compound	symmetry	system	theory	remark	result	measured
SnBa2O4	Pbam	-	hybrid DFT (HSE06)	-	calculated smallest direct gap 4.029 eV	-
In2RaBr6	R3	-	HSE06+D3(BJ)	-	elastic constant C33 19.55 GPa; elastic constant C44 4.71 GPa; Poisson's ratio (Hill average) 0.352	-
alpha-CaF2	-	started as Immm	PBEsol+D3	-	volume 13.1 Å³ per atom	volume 13.50 Å³/atom (100 K, diffraction)
Mg4Si3GeN8	P1	-	PET-MAD-S 1.6 (machine-learned potential)	-	volume 10.9 Å³ per atom	-
Rb2Ag2ThO4	C2/m	-	HSE12	-	volume 19.7 Å³ per atom	-
W8Al3C	P422	-	PET-OMat-S (machine-learned potential)	without LO-TO splitting	highest zone-center phonon frequency 562 cm⁻¹	-
Tl3In2Cl2Br3	Cm	-	optB86b-vdW	-	calculated band gap 1.87 eV	-
1T-VSe2	P-3m1	+1.6% biaxial strain in the (0001) plane	r²SCAN+D3(BJ)	without LO-TO splitting	highest zone-center phonon frequency 302 cm⁻¹	-
Al3CoTa2	R-3m	-0.5% uniaxial strain along [11-20]	SevenNet-l3i5 (machine-learned potential)	-	volume 14.7 Å³ per atom	-
LaRa2SbO6	R-3	+1.5% uniaxial strain along [11-20]	PET-MAD-S 1.6 (machine-learned potential)	-	volume 16.9 Å³ per atom	-
SrCa2Ga	P4/mmm	-	PET-OMat-S (machine-learned potential)	-	elastic constant C44 14.80 GPa; Poisson's ratio (Hill average) 0.245; longitudinal speed of sound in a polycrystal 3.798 km/s; transverse speed of sound in a polycrystal 2.208 km/s; elastic Debye temperature 221.2 K	-
Pd3Se2	R32	-	vdW-DF	-	volume 21.0 Å³ per atom	-